Computed values

When rocksalt YS (Fm3̄m, No. 225) (under 1 GPa) is calculated with GGA-PBEsol, the incompressibility is 108 GPa. Experimentally, YS (Fm-3m) at ambient pressure has a bulk modulus of 93 GPa.
When cubic ordered SrTe₀.₂₅Se₀.₇₅ (Pm3̄m, No. 221) is calculated with GGA-PBEsol, the incompressibility is 42 GPa.
When TiRhCoAl (P4mm) is calculated with MACE-MPA-0 (machine-learned potential), the incompressibility is 190 GPa.
When hexagonal AuBaAs (P6₃/mmc, No. 194) is calculated with PET-OMAD-S (machine-learned potential), the incompressibility is 57 GPa.
We ran PET-OMAD-S (machine-learned potential) on wurtzite BP and found that its incompressibility is 162 GPa. When BP (zinc blende, F-43m) is measured, the bulk modulus is 173 GPa (elastic measurements).
We ran GGA-PBEsol on cubic AgMo₃ (Pm3̄m, No. 221) and found that its incompressibility is 244 GPa.
We ran GGA-PBE on TiSiO4 (Cmmm) and found that its incompressibility is 236 GPa.
When cubic Mg₂Si (Fm3̄m, No. 225) is calculated with GGA-PBEsol, the incompressibility is 57 GPa. As measured, it has a bulk modulus of 55 GPa (Voigt average from measured stiffnesses).
We ran GGA-PBE on CuAu-ordered In₀.₅Ga₀.₅Sb and found that its incompressibility is 41 GPa.
When cubic Mo₂TiNb (Fm3̄m, No. 225) is calculated with r²SCAN, the incompressibility is 201 GPa.
We ran GGA-PBEsol on LuH2 (Fm-3m) (on the lattice of LaH2) and found that its incompressibility is 15 GPa.
When cristobalite-like GeSe₂ (I4̄2d, No. 122) is calculated with GGA-PBEsol, the incompressibility is 18 GPa.